Ag3Au [Pmmn, No. 59] | EAM (force field) | volume 16.9 Å^3/atom
YCl [R-3m], sheet, 1 layer | vdW-DF-C09 | formation energy per atom -1.67 eV atom⁻¹
TiW4 [C2/m, No. 12], (100) surface, t_film = 12.9 Å | WC | mean density of states in a window of roughly ±0.2 eV centred on EF 0.702 states/eV per atom
ordered Ge0.5SiSn0.5C [P3m1, No. 156], (11-20) surface, t_film = 3.5 Å | PBE+D3 | surface energy γ 0.80 J m⁻²
lithium hydride [R-3m, No. 166], ε_biaxial = -2.4%, strain plane (111) | DFT-PBEsol (remark: doubtful) | lattice parameter c 6.972 Å
CoFeNi [C2/m, No. 12], (100) surface, t_film = 17.8 Å | DFT (LDA) (remark: doubtful) | mean density of states in a window of roughly ±0.2 eV centred on EF 1.535 states/eV per atom | spin polarization near the Fermi level 4.07 %
ordered Ge0.75Si0.25 [P63mc, No. 186] | TPSS | calculated band-gap energy 0.25 eV
ilmenite-type lithium niobate [R-3, No. 148] | DFT (LDA) | calculated direct gap Eg,dir 3.953 eV; vs experiment: LiNbO3 (R3c): smallest direct gap 4.12 eV (optical absorption)
AlSe4V [P2/m, No. 10], two-dimensional (2D) nanosheet, 2L | LDA (VWN) (remark: doubtful) | mean density of states in a window of roughly ±0.2 eV centred on EF 0.392 states/eV per atom
arsenopyrite (iron arsenic sulfide), (010) surface, t_film = 14.0 Å | DFT-PBE (remark: doubtful) | E_vac − E_VBM 4.70 eV
Pt3PdGeSi3 [Pm], neutral Ge vacancy, 32-atom cell | DFT-PBEsol | mean outward relaxation of the nearest neighbours around the defect -0.049 Å | maximum host-atom displacement 0.161 Å
CaCu4Li [Cmmm, No. 65], zirconium at the calcium position, 16.7% zirconium, +0.5% biaxial epitaxial strain on (100), i.e. {11-20} referred to the hexagonal parent cell | DFT (LDA) | mean density of states in a window of roughly ±0.4 eV centred on EF 0.451 states/eV per atom